First-principles data

Task: estimate the DFT (r2SCAN) result for LuCoSi2 (P63/mmc).
Answer: V/N 15.0 A^3/atom

Task: estimate the hybrid DFT (HSE06) result for YbAlO3 (Pnma).
Answer: largest atom-resolved magnetic moment 0.99 μ_B, magnetisation μ0M 0.23 T and FM stabilisation energy against the most favourable competing order 0.0 meV per magnetic atom
When it is measured, the saturation moment per atom is 0.76 μB (2 K, angle-dependent magnetisation at 5 T).

Q: What does DFT (r2SCAN) give for LaAlH6 (R-3m)?
A: The calculated Eg (direct) is 2.46 eV.

Task: estimate the r²SCAN+U result for CoFeVO4 (Imma).
Answer: V/N 10.7 A^3/atom

Q: What does GW (G0W0 from r²SCAN) give for CaMg2As2 (P-3m1)?
A: The calculated band-gap energy is 2.49 eV.

Q: What does DFT (r2SCAN) give for MnPdHg8 (I4mm)?
A: The ΔHf is -0.08 eV per atom.

Task: estimate the DFT (r2SCAN) result for PtAl2 (I4/mcm).
Answer: magnetic moment per atom 0.00 μ_B/atom

Q: What does DFT (r2SCAN) give for Li2SrRh3 (P6/mmm)?
A: The V/N is 17.0 A^3/atom.

Task: estimate the DFT (r2SCAN) result for V4SiB4 (Immm).
Answer: ΔHf -0.73 eV per atom

Task: estimate the optB86b-vdW result for LuOCl (Pmmn).
Answer: energy of exfoliation 14.8 meV Å⁻²

Q: What does DFT (r2SCAN) give for Mn3Al5 (I4/mmm)?
A: The largest atom-resolved magnetic moment is 3.16 μ_B, the magnetisation μ0M is 0.29 T, the absolute DOS spin polarization at EF is 24 % and the FM stabilisation energy against the most favourable competing order is -41 meV per magnetic atom.

Q: What does DFT (r2SCAN) give for SrCeSc2O6 (Pmc21)?
A: The V/N is 12.9 A^3/atom.